{"compound": "TiC2O6", "space_group": "C222", "method": "SevenNet-l3i5 (machine-learned potential)", "average volume per atom [Å^3/atom]": 11.4}
{"compound": "Ni3Al2", "space_group": "P4/mmm", "system": "+1.5% biaxial strain in the (001) plane", "method": "GGA-PBE", "magnetic moment [μ_B/atom]": 0.02}
{"compound": "Ge5Sn3", "space_group": "P3m1", "system": "-3% biaxial strain in the (11-20) plane", "method": "PBE+D3", "average volume per atom [Å^3/atom]": 27.1}
{"compound": "CuAu-ordered Ga2SbAs", "space_group": "P-4m2", "method": "GGA-PBE", "formation energy from the elements [eV per atom]": -0.23}
{"compound": "wurtzite SiC", "method": "GGA-PBE", "average volume per atom [Å^3/atom]": 10.5, "observed": "volume 10.34 Å³/atom (diffraction)"}
{"compound": "Sc2O2Te", "space_group": "I4/mmm", "method": "r²SCAN", "average volume per atom [Å^3/atom]": 16.3}
{"compound": "SiTeH2", "space_group": "P4/mmm", "method": "rev-vdW-DF2", "average volume per atom [Å^3/atom]": 16.0}
{"compound": "Ga5AlP6", "space_group": "Cm", "method": "PET-OMat-S (machine-learned potential)", "formation energy from the elements [eV per atom]": -0.45}